TPSS predicts that Ga₃B₂N₅ (#119) has a volume of 9.1 Å³/atom.
PBE gives L10 NbIr a lattice constant a of 2.871 Å, a lattice constant c of 3.891 Å, a density of 14.76 g/cm³ and a mean distance to the nearest neighbour of 2.812 Å. Measurements on it find a = 2.85, c = 3.861 Å (diffraction) and a density of 15.2 g/cm³ (L1_0).
PBEsol predicts that Au₃Bi₂Sn (#12) has a theoretical band gap of 0.00 eV.
MACE-MPA-0 (machine-learned potential) predicts that MgPdGa6 (P4/mmm) has an elastic constant C44 of 5.30 GPa, a Poisson's ratio (Hill average) of 0.439, a longitudinal speed of sound in a polycrystal of 3.312 km/s, a transverse speed of sound in a polycrystal of 1.095 km/s and an elastic Debye temperature of 139.0 K.
Stillinger-Weber (force field) gives an ultrathin sheet of MoTe₂ (+1.2% biaxial strain in its plane) a lowest optical phonon at the zone centre (negative if imaginary) of 116.9 cm⁻¹.
HSE06@PBE predicts that K2CaH2Cl2 (P4/mmm) has a theoretical smallest direct gap of 4.822 eV.
PBE gives Mn2SSe (P3m1) (remark: not the ground state; doubtful) a density of states within about 0.2 eV of the Fermi level of 0.343 states/eV per atom and a spin polarisation near the Fermi level of -36.74 %.
PBEsol gives ordered Pd₂Si₀.₅Ge₀.₅ (#187) a formation energy of -0.50 eV/atom.
PBE+D3(BJ) predicts that β-cristobalite SiO₂ (#227) (+3.6% uniaxial strain along [001]) has a volume of 17.3 Å³/atom. Measurements on unstrained SiO2 (Fd-3m) find a volume of 15.04 Å³/atom (diffraction).
PBE0@PBE predicts that M-type LuTaO₄ has a theoretical smallest direct gap of 6.760 eV.
PET-MAD-S 1.6 (machine-learned potential) predicts that TaW₂MoSi₈ (#10) has a formation energy of -0.36 eV/atom.
PBEsol gives YZnPO (#166) (-1.6% biaxial strain in the (10-10) plane) an energy relative to the unstrained cell of 5.758 meV/atom and a mean in-plane stress, positive in tension of -3.580 GPa.
LDA gives ordered Hf₀.₅Ti₀.₅O₂ (#119) (+1% biaxial strain in the (110) plane) a lattice constant a of 3.850 Å, a lattice constant c of 10.06 Å, a density of 6.465 g/cm³, a mean distance to the nearest neighbour of 1.968 Å, a shortest distance from Ti to its first shell of neighbours of 1.961 Å and a longest distance from Ti to its first shell of neighbours of 1.962 Å. Experimentally, unstrained Hf0.5Ti0.5O2 (Pbcn) has a density of 7.21 g/cm³.
PBE gives Heusler LiRhGa₂ a lattice constant a of 6.082 Å, a density of 7.362 g/cm³ and a mean distance to the nearest neighbour of 2.633 Å. Experimentally, it has a = 6.007 Å (filled CaF2 type).
MACE-MPA-0 (machine-learned potential) predicts that MnFePtCo (P4mm) has an elastic constant C44 of 117.0 GPa and a highest zone-centre vibration of the computed cell of 253.0 cm⁻¹.
r2SCAN predicts that TiWO5 (Amm2) (+2.4% biaxial strain in the (010) plane) (remark: doubtful) has a density of states within about 0.2 eV of the Fermi level of 0.059 states/eV per atom.
LDA gives an ultrathin sheet of Ti₂Sn₂MoSe₁₀ a work function of 5.75 eV.
PBEsol gives BaFCl (P4/nmm) a lattice constant a of 4.341 Å, a lattice constant c of 7.158 Å, a density of 4.722 g/cm³, a mean distance to the nearest neighbour of 2.803 Å, a shortest distance from Ba to its first shell of neighbours of 2.622 Å and a longest distance from Ba to its first shell of neighbours of 2.622 Å. As measured, it has a = 4.416, c = 7.248 Å (diffraction) and a density of 4.51 g/cm³ (tetragonal, 291 K).
PBE+U gives AgFeMnO4 (Pnma) a largest spin moment on one atom of 4.160 μB.
PBEsol gives hexagonal K₃Sb (+1% biaxial strain in the (0001) plane) a strain normal to the (0001) plane of -0.255 %.
PBEsol gives a sheet of GeVS2Se2 (on the lattice of TiVS2Se2) (remark: doubtful) a largest spin moment on one atom of 0.377 μB.
LDA gives ordered Ge₀.₂Si₀.₈C (#82) (-3% uniaxial strain along [110], other dimensions held) a mean electron effective mass of 0.29 m_e.
SevenNet-0 (machine-learned potential) gives ordered Hf₀.₇₅Zr₀.₂₅O₂ (#115) a volume of 11.4 Å³/atom.
PBEsol gives tetragonal Pt₂Si (-1% biaxial strain in the (001) plane) a volume of 15.2 Å³/atom. As measured, unstrained Pt2Si (I4/mmm) has a volume of 15.49 Å³/atom (diffraction).
optB88-vdW gives YCd₃ (#225) (at 4 GPa) a density of states within about 0.2 eV of the Fermi level of 0.330 states/eV per atom and a mean Fermi velocity of 8.253 10⁵ m/s.
SevenNet-0 (machine-learned potential) predicts that CoNiCuAl₃ (#63) (remark: doubtful: it relaxed to a cell whose proportions differ from the given one's by over 8%) has a lowest optical phonon at the zone centre (negative if imaginary) of -69.52 cm⁻¹.
PBE gives AlBNAs (#160) (-2.25% biaxial strain in the (0001) plane, other dimensions held) (remark: doubtful: the gap is so narrow that the bands may be crossed or inverted) a theoretical smallest direct gap of 0.739 eV.
PBEsol predicts that 8H-SiC (P63mc) (+0.8% biaxial strain in the (10-10) plane) has a hole mass (harmonic mean over directions) of 0.655 m_e, an energy relative to the unstrained cell of 2.103 meV/atom and a mean in-plane stress, positive in tension of 4.276 GPa. In experiments on unstrained SiC (6H, P63mc), the hole mass is 1 m_e.
PET-OMAD-S (machine-learned potential) gives BaGa₂ (#129) a shear modulus (Hill average) of 14.70 GPa, a Young's modulus (Hill average) of 36.65 GPa, an elastic constant C11 of 44.07 GPa, an elastic constant C12 of 14.57 GPa, an elastic constant C13 of 16.56 GPa and an elastic constant C33 of 34.38 GPa.
HSE06@PBE predicts that Zn2SnGeO6 (R3) has a theoretical band gap of 3.97 eV.
PBEsol gives cubic SrTiO₃ (#221) (-1% uniaxial strain along [110]) a density of 5.198 g/cm³, a mean distance to the nearest neighbour of 2.098 Å, a shortest distance from O to its first shell of neighbours of 1.938 Å, a longest distance from O to its first shell of neighbours of 1.950 Å and a mean transverse strain of 0.249 %. Measurements on unstrained SrTiO3 (Pm-3m) find a density of 5.1 g/cm³.
PBEsol predicts that LaRh₃Ga₂ (#191) (+1% biaxial strain in the (0001) plane) (remark: doubtful: the k-mesh, or the interpolation on it, may be too coarse) has a density of states within about 0.2 eV of the Fermi level of 0.571 states/eV per atom.